Q: What does r²SCAN+rVV10 give for Mo3 S4 Te2 (P-3m1)?
A: The enthalpy of formation is -0.54 eV/atom.

Q: What does DFT-PBEsol give for Ba1 O6 Rh1 Se1 (P312) (remark: doubtful: the average over energy may be far from the value at the Fermi level itself, and can even change the other way)?
A: The N(E) within ~0.2 eV of EF is 0.533 states/eV per atom.

Task: estimate the r²SCAN+D3(BJ) result for ZrP2O6Cl2 (P-3m1).
Answer: enthalpy of formation -2.56 eV/atom

Task: estimate the DFT-HSE06 result for Ge1 La2 Lu2 O1 Si1 (Cmmm) (remark: doubtful: it includes the strain energy of another functional's geometry).
Answer: ΔE vs. I4mm order 0.168 meV/atom

Q: What does SCAN give for LaYSc2O6 (P4/mmm) (remark: doubtful: it includes the strain energy of another functional's geometry)?
A: The enthalpy of formation is -3.59 eV/atom.

Q: What does optB88-vdW give for Ag1 Al3 Ga3 Sr1 (P4mm) (under biaxial strain of -1.5% in the (100) plane, other dimensions fixed)?
A: The calculated Eg is 0.00 eV.

Task: estimate the r²SCAN+D3(BJ) result for Br1 Ca2 Fe1 O3 (P4/nmm) (remark: not the ground state).
Answer: calculated Eg 0.00 eV

Q: What does TPSS give for Zr2Ni3Cu3 (R32) (remark: doubtful: it includes the strain energy of another functional's geometry)?
A: The enthalpy of formation is -0.29 eV/atom.

Task: estimate the PET-OMat-S (machine-learned potential) result for Au1 Ti2 V1 (P4/mmm).
Answer: enthalpy of formation -0.26 eV/atom

Q: What does r²SCAN+D4 give for C9H3I2NO2S (C2/c)?
A: The enthalpy of formation is -0.06 eV/atom.

Q: What does evGW@r²SCAN give for ilmenite cadmium metastannate (uniaxial strain ∥ [1-100]: -1.2%)?
A: The calculated minimum vertical band gap is 3.143 eV.
When unstrained CdSnO3 (ilmenite, R-3) is measured, the band gap is 3.07 eV.

Task: estimate the DFT-PBEsol result for strontium dichloride (Pnnm) (in the CaCl2 lattice) (remark: without LO-TO splitting).
Answer: highest Γ-point phonon frequency 260 cm^-1

Task: estimate the DFT-HSE06 result for AlGa3P2As2 (R3m).
Answer: calculated Eg 1.98 eV

Task: estimate the DFT-r2SCAN result for Ca2CrAs3 (P-1).
Answer: elastic-constant Debye temperature TD 246.3 K

Q: What does DFT-HSE06 give for chalcopyrite zinc silicon diphosphide (+1.6% equibiaxial strain in (001))?
A: The V/N is 19.4 A^3/atom.

Q: What does TM give for VPd (P4/mmm) (remark: doubtful: it includes the strain energy of another functional's geometry)?
A: The enthalpy of formation is -0.19 eV/atom.

Task: estimate the WC result for delafossite silver aluminium oxide (R-3m).
Answer: calculated Eg 1.48 eV
When AgAlO2 (R-3m) is measured, the optical gap is 3.6 eV (powder, diffuse reflectance).

Task: estimate the PET-OMAD-S (machine-learned potential) result for As2 Ga4 N1 P1 (C2).
Answer: V/N 18.7 A^3/atom

Q: What does DFT-PBEsol give for cobalt digermanide (Cmce) (+4.5% equibiaxial strain in (100))?
A: The V/N is 14.8 A^3/atom.

Q: What does DFT-r2SCAN give for As1 B6 N1 P4 (P3m1)?
A: The me* is 0.29 m₀.

Task: estimate the LDA (VWN) result for rocksalt terbium monotelluride.
Answer: calculated Eg 0.00 eV

Task: estimate the PET-OMat-S (machine-learned potential) result for Ir4 Mg1 Sc1 (F-43m) (uniaxial strain ∥ [111]: +1%).
Answer: energy relative to the unstrained structure 1.453 meV/atom and uniaxial normal stress (compression negative) 2.743 GPa

Task: estimate the DFT-r2SCAN result for FeSi5 (I4/mcm) (-2% biaxial strain in the (001) plane).
Answer: length of lattice vector a 5.699 Å, c lattice constant 9.247 Å, calculated density 4.341 g/cm^3, average nearest-neighbour interatomic distance 2.343 Å, shortest Si–neighbor distance in the first coordination shell 2.312 Å and longest Si bond length in the first coordination shell 2.681 Å

Q: What does AM05 give for Co1 Fe1 Ni1 Pd1 (P2/m) (-0.5% equibiaxial strain in (001))?
A: The net magnetization is 1.36 μ_B/atom.
Measurements on unstrained Co1 Fe1 Ni1 Pd1 (alloy, Fm-3m) find a saturation moment per atom of 1.453 μB (50 K, isothermal magnetization).